First-principles data

crystal  space group  system  method  remark  result  expt.
Li2CaMgCl6  R3, No. 146  -  PBEsol+D3(BJ)  -  volume per atom 20.2 Å³/atom  -
W3BC3  Imm2, No. 44  -  GGA-PBEsol  -  volume per atom 9.9 Å³/atom  -
YIn2AlN4  C2/m, No. 12  -  GGA-PBEsol  -  calculated band gap Eg 1.00 eV  -
CsGaTe2  Ama2, No. 40  +0.75% shear deformation between [100] and [001]  HSE  -  ⟨dNN⟩ 2.947 angstrom; shortest Ga–neighbor distance in the first coordination shell 2.625 angstrom; longest Ga bond length in the first coordination shell 2.646 angstrom  -
TaZnAl2  I4/mmm, No. 139  -  WC  -  formation enthalpy -0.20 eV/atom  -
AgAl2AsSe2  I-4m2, No. 119  -  PET-OMat-S (machine-learned potential)  -  formation enthalpy -0.55 eV/atom  -
cinnabar (HgS)  -  +1.5% isotropic strain within the (11-20) plane  HSE06+D3  doubtful: two programs disagree under rev-vdW-DF2  calculated band gap Eg 2.63 eV  unstrained HgS (P3221): band gap 2.0 eV
ordered ZnSe0.5Te0.5  Pmmn, No. 59  -  GGA-PBEsol  -  power reflection coefficient at 589 nm 38.87 %; index of refraction at 589 nm 4.189; extinction coefficient at 589 nm 0.696; index of refraction at 193 nm 1.148; extinction coefficient at 193 nm 1.766  -
Pb2SnSTe2  I4/mmm, No. 139  external pressure of 3 GPa  HSE  -  volumetric change -5.732 %  -
InGa2Sc3N6  Amm2, No. 38  biaxially strained by +2% in the (001) plane, cell otherwise fixed  r²SCAN  -  calculated lowest direct bandgap 0.472 eV  -
LaPb  Pm-3m, No. 221  -  HSE  -  electronic density of states near the Fermi level (within about 0.2 eV) 1.125 states/eV per atom; mean Fermi velocity ⟨vF⟩ 4.948 10⁵ m/s  -
Ga7P6Sb  R3m, No. 160  -  PET-OMat-S (machine-learned potential)  without LO-TO splitting  maximum zone-center phonon frequency (no LO-TO splitting) 367 1/cm  -
WPd3Cu2  P4/mmm, No. 123  -2% isotropic strain within the (001) plane  PET-OMAD-S (machine-learned potential)  -  elastic strain energy 6.999 meV atom⁻¹; ⟨σ∥⟩ (tension positive) -4.267 GPa  -
ordered Mg0.5Hg0.5S  Cm, No. 8  -2% isotropic strain within the (001) plane  r2SCANh  -  calculated band gap Eg 2.06 eV  -
half-Heusler TiNiSn  F-43m, No. 216  -  GGA-PBEsol  -  volume per atom 16.8 Å³/atom  volume 17.44 Å³/atom (diffraction)
ZrPdPb  F-43m, No. 216  lattice parameters set to TiPdPb values  TASK  -  calculated band gap Eg 0.54 eV  -
3R-ScCuO2  -  +3% isotropic strain within the (0001) plane  HSE  -  strain along the (0001) plane normal -1.502 %  -
Ag8Al2P  C2/m, No. 12  -  r²SCAN  -  formation enthalpy 0.05 eV/atom  -
Ca6SO2Br6  P-31m, No. 162  -  HSE06+D3(BJ)  -  C13 13.50 GPa; C33 43.38 GPa; C44 9.41 GPa; νH 0.287  -
Bi2WO6  Aea2  -4.5% biaxial strain in the (001) plane  HSE  -  unit-cell parameter a 5.243 angstrom; b 15.94 angstrom; lattice parameter c 5.644 angstrom; density 9.828 g/cm^3; ⟨dNN⟩ 1.963 angstrom; shortest O–neighbor distance in the first coordination shell 1.781 angstrom  Bi2WO6 (Aea2): a = 5.461 Å (nanostructure, powder XRD, on the paper's own axes); unstrained Bi2WO6 (Pca21): density 9.5 g/cm³
RbInS2  R-3m  -  HSE  doubtful: it includes the strain energy of another functional's geometry  formation enthalpy -0.96 eV/atom  -
SrPbGe2O6  Fm-3m, No. 225  -  vdW-DF3-opt2  -  volume per atom 11.3 Å³/atom  -
Ta4Mo3  I4/mmm, No. 139  [100] axis strained uniaxially by -1%  r²SCAN  -  electronic density of states near the Fermi level (within about 0.2 eV) 0.823 states/eV per atom; elastic strain energy 1.092 meV atom⁻¹; uniaxial stress (+ tensile, − compressive) -2.277 GPa  -
Nb2MnFeIr2Al2  P-4m2, No. 115  +1.5% isotropic strain within the (001) plane  PBEsol+SOC  -  total magnetic moment per atom 0.11 Bohr magnetons per atom  -